First-principles data

r2SCAN meta-GGA gives BaPtBi (P63/mmc) a volume of 32 Å³ per atom.

HISS predicts that BaAl2Te4(100) surface (P4/nbm) (16.9 Å thick) has a calculated band gap of 2.9 eV.

DFT (PBEsol) gives B_C in U2RuC2 (I4/mmm) (1 out of 10) (remark: doubtful) a net spin moment of the cell of 0.000 μB.

HSE06+D3 gives InGaSe2 (Pmma) a lattice constant a of 16.87 Å, a lattice constant b of 3.892 Å, a lattice constant c of 6.772 Å, a density of 5.116 g/cm³, a mean distance to the nearest neighbour of 2.511 Å and a mean spacing of the layers of 8.435 Å.

N12 predicts that Sc2ZnGa(110) surface (Fm-3m) (9.3 Å thick) has a work function of 3.5 eV.

PET-OMAD-S+D3(BJ) (machine-learned potential) predicts that CdNbVO6 (Amm2) (remark: doubtful: the cell and its end members may not have kept one structure) has an energy of mixing from CdV2O6 and CdNb2O6 in the Amm2 structure of 6.601 meV/atom.

HSEsol predicts that Pd2AgAuSb8 (I4/mmm) has a density of states within about 0.4 eV of the Fermi level of 0.340 states/eV per atom.

HSEsol predicts that In3Al2Sb5(100) surface (Imm2) (9.0 Å thick) has a calculated smallest direct gap of 1.269 eV.

r2SCAN+rVV10 gives Nb_W in WMoS2Se2 (Pmn21) (1 out of 4) a calculated widest gap near the Fermi level of 0.545 eV and a calculated gap between filled and empty levels of 0.000 eV. In experiments on WMoS2Se2 (alloy, P63/mmc), the optical gap is 1.74 eV (nanostructure, UV-Vis absorbance).

HSE06 hybrid DFT gives a (110) film of Sc2NiGa (about 9 Å thick (on the ordered crystal's own axes), with Co for the outermost Ni) a density of states within about 0.2 eV of the Fermi level of 0.605 states/eV per atom.

r2SCAN meta-GGA predicts that Bi2Fe4O9 (Pbam) (remark: not the ground state) has a lattice constant a of 8.064 Å, a lattice constant b of 8.448 Å and a lattice constant c of 6.042 Å. Measurements on it find a = 7.975, b = 8.441, c = 6.004 Å (orthorhombic Pbam, 200 K, neutron powder diffraction, on the paper's own axes).

DFT (PBEsol) gives PtNi8 (I4/mmm) a density of states within about 0.2 eV of the Fermi level of 1.639 states/eV per atom, a spin polarisation near the Fermi level of -74.77 %, a shear modulus (Hill average) of 104.6 GPa, a Young's modulus (Hill average) of 273.2 GPa, an elastic constant C11 of 402.2 GPa and an elastic constant C12 of 113.2 GPa.

r2SCAN meta-GGA predicts that Zr2B (C2/m) has a density of states within about 0.4 eV of the Fermi level of 0.682 states/eV per atom, a shear modulus (Hill average) of 75.53 GPa, a Young's modulus (Hill average) of 189.2 GPa, a Poisson's ratio (Hill average) of 0.253, a longitudinal speed of sound in a polycrystal of 6.013 km/s and a transverse speed of sound in a polycrystal of 3.459 km/s.

DFT (PBEsol) gives FeCoPdNi(110) surface (P4mm) (3.6 Å thick) a density of states within about 0.2 eV of the Fermi level of 1.016 states/eV per atom and a largest spin moment on one atom of 3.001 μB.

r2SCAN meta-GGA predicts that Sb_Sn in Fe3SnC (Pm-3m) (1 out of 8) has a lattice constant a of 3.793 Å and a change in volume per atom of -0.041 %.

r2SCAN meta-GGA gives HfZrBiSb(11-20) surface (P-3m1) (10.3 Å thick) a surface energy of 1.2 J/m².

r2SCAN+rVV10 gives TaSn3Te4S2Se2 (Pm) a density of states within about 0.4 eV of the Fermi level of 0.282 states/eV per atom and an energy of mixing from TaSn3S6Se2 and TaSn3Te6Se2 in the Pm structure of 10.46 meV/atom.

optB88-vdW predicts that the (001) surface of LaSbO4 (C2/c) (4.1 Å film) (remark: doubtful: it includes the strain energy of another functional's geometry) has a surface energy of 0.9 J/m².

r2SCAN meta-GGA gives the (110) surface of Sc2HfIn3 (P4/mmm) (6.7 Å film) a work function of 3.9 eV.

r2SCAN+D4 predicts that Au_Zn⁰ in Mg3Au2Zn2 (Cmmm) (28-atom supercell) (remark: doubtful) has a density of states within about 0.4 eV of the Fermi level of 0.252 states/eV per atom.

SevenNet-0 (machine-learned potential) gives Zn_W in delta-tungsten mononitride (1 out of 18) a substitution energy of 0.8 eV.

HSE06 hybrid DFT gives KCaAs(100) surface (P4/nmm) (12.7 Å thick) a calculated band gap of 1.5 eV.

HSE06 hybrid DFT predicts that Vac_Cr⁰ (site 2 of 2) in MoCrC2 (P-3m1) (32-atom host supercell, chemical potentials taken from the elemental phases) (remark: doubtful: it includes the strain energy of another functional's geometry) has a defect formation energy of 4.0 eV.

rVV10 gives a sheet of Cu2HfSe3 (P21/m) (1-layer) an energy of formation of -0.6 eV per atom.

DFT-LDA gives Si_Al (site 1 of 3) in FeAl6 (Cmcm) (1 out of 24) (remark: doubtful: it includes the strain energy of another functional's geometry) a substitution energy of 0.2 eV.

r2SCAN meta-GGA gives Vac_Cl⁰ (5-fold site) in CsKCl2F2 (I4mm) (30-atom supercell) a calculated widest gap near the Fermi level of 1.621 eV and a calculated gap between filled and empty levels of 1.610 eV.

HSE06+D3(BJ) gives Be_Sn in 2H-tin(IV) sulfide (P-3m1) (1 out of 9) (remark: doubtful: the cells may be in different spin or electronic states, so their differences needn't come from the stated change) a calculated widest gap near the Fermi level of 1.301 eV. Experimentally, SnS2 (P-3m1) has a band gap of 2.2 eV (n-type).

DFT-LDA predicts that the (110) surface of Ti8C3N2 (C2/m) (15.4 Å film) (remark: doubtful: it includes the strain energy of another functional's geometry) has a surface energy of 2.8 J/m².

r2SCAN meta-GGA gives Ga_Co in C15 TiCo2 (x_Ga = 6.25%) a lattice constant a of 6.611 Å, a mean distance from the doped site to its 6 nearest neighbours of 2.366 Å and a change in volume per atom of 1.502 %.

PBEsol+D3(BJ) gives B_i⁰ in Au3Cu13 (Amm2) (Au-rich environment, 32 atoms per supercell) (remark: doubtful: it includes the strain energy of another functional's geometry) a defect formation energy of 1.2 eV.

HSE06 hybrid DFT gives In4AlPAs4(100) surface (I-4m2) (4.2 Å thick) a calculated smallest direct gap of 2.284 eV.

r2SCAN meta-GGA gives Zn_Ta in fergusonite lutetium tantalate (C2/c) (1 out of 4) a substitution energy of 11.4 eV.